DFT results

Calculations on BePd2S3 (space group I-4m2) with HSE06 yield a calculated minimum vertical gap between the valence and conduction bands of 1.98 eV.
Calculations on SrCuTeF (space group P4/nmm, #129) with r2SCAN+rVV10 yield a calculated minimum vertical gap between the valence and conduction bands of 1.80 eV.
Calculations on orthorhombic Ca2Ge with HSE06 yield a calculated minimum vertical gap between the valence and conduction bands of 0.74 eV.
With HSE06, we obtain for NaRhTe2 (space group R-3m, #166) a calculated minimum vertical gap between the valence and conduction bands of 1.34 eV.
Calculations on K3Cu3Bi2 (space group R-3m, #166) with HSE06 yield a calculated minimum vertical gap between the valence and conduction bands of 1.74 eV.
With HSE06, we obtain for LiV2O5F (space group Cm) a calculated minimum vertical gap between the valence and conduction bands of 3.68 eV.
Calculations on Zn3In2S6 (space group P2/m, #10) with HSE06 yield a calculated minimum vertical gap between the valence and conduction bands of 2.80 eV. In experiments on Zn3In2S6 (P3m1), the band gap is 2.8 eV (optical absorption).
Calculations on La2S3 (space group Pnma) with HSE06 yield a calculated minimum vertical gap between the valence and conduction bands of 1.73 eV. Measurements on La2S3 (γ, Th3P4-defect structure, I-43d) find an optical gap of 2.9 eV.
Calculations on Cs2MgSnH6 (space group Fm-3m, #225) with HSE06 yield a calculated minimum vertical gap between the valence and conduction bands of 1.80 eV, a calculated band gap in the presence of spin-orbit coupling of 0.56 eV, a mass density of 3.97 g/cm³ and an energy above the lowest-energy combination of other phases of 209 meV/atom.
With HSE06, we obtain for β-Li2ZrCl6 a calculated minimum vertical gap between the valence and conduction bands of 4.87 eV.
Calculations on ZrTiO4 (space group Pc) with HSE06 yield a calculated minimum vertical gap between the valence and conduction bands of 4.82 eV. In the lab, ZrTiO4 (alloy, Pbcn) shows a band gap of 3.65 eV (diffuse reflectance at room temperature).
With HSE06, we obtain for In(NO2)Cl2 (space group C2/c, #15) a calculated minimum vertical gap between the valence and conduction bands of 4.85 eV.
Calculations on PbTe (space group P-6m2, #187) with r2SCAN+rVV10 yield a calculated minimum vertical gap between the valence and conduction bands of 1.11 eV. Experiment gives PbTe (rocksalt, Fm-3m) a smallest direct gap of 0.32 eV (300 K).
With HSE06, we obtain for Na2SnP2 (space group Cmc21, #36) a calculated minimum vertical gap between the valence and conduction bands of 0.92 eV.
Calculations on HgPSe2S (space group P-1, #2) with HSE06 yield a calculated minimum vertical gap between the valence and conduction bands of 2.10 eV.
Calculations on Sr2H2S3 (space group P-3m1, #164) with HSE06+D3 yield a calculated minimum vertical gap between the valence and conduction bands of 4.30 eV, a mass density of 2.87 g/cm³ and an energy above the lowest-energy combination of other phases of 75 meV/atom.
Calculations on BeAl2S4 (space group I-4) with HSE06 yield a calculated minimum vertical gap between the valence and conduction bands of 3.96 eV and a mass density of 2.37 g/cm³.
With HSE06, we obtain for Cs2As4O7 (space group Pmma, #51) a calculated minimum vertical gap between the valence and conduction bands of 4.12 eV.
Calculations on CaLaAlO4 (space group I4mm, #107) with r²SCAN yield a calculated minimum vertical gap between the valence and conduction bands of 3.89 eV.
With HSE06, we obtain for Ca2RhH5 (space group I4mm, #107) a calculated minimum vertical gap between the valence and conduction bands of 1.45 eV.
With HSE06, we obtain for KLaCd2O4 (space group P-3m1, #164) a calculated minimum vertical gap between the valence and conduction bands of 2.58 eV.
Calculations on rhombohedral GeSe with HSE06 yield a calculated minimum vertical gap between the valence and conduction bands of 0.70 eV. In experiments on GeSe (Pnma), the smallest direct gap is 1.15 eV (single crystal, room-temperature absorption).
With HSE06, we obtain for InGaTeO6 (space group P312, #149) a calculated minimum vertical gap between the valence and conduction bands of 3.61 eV, a mass density of 6.61 g/cm³ and an energy above the lowest-energy combination of other phases of 15 meV/atom.
Calculations on Cs2PbGeBr6 (space group P21/m, #11) with HSE06 yield a calculated minimum vertical gap between the valence and conduction bands of 3.86 eV.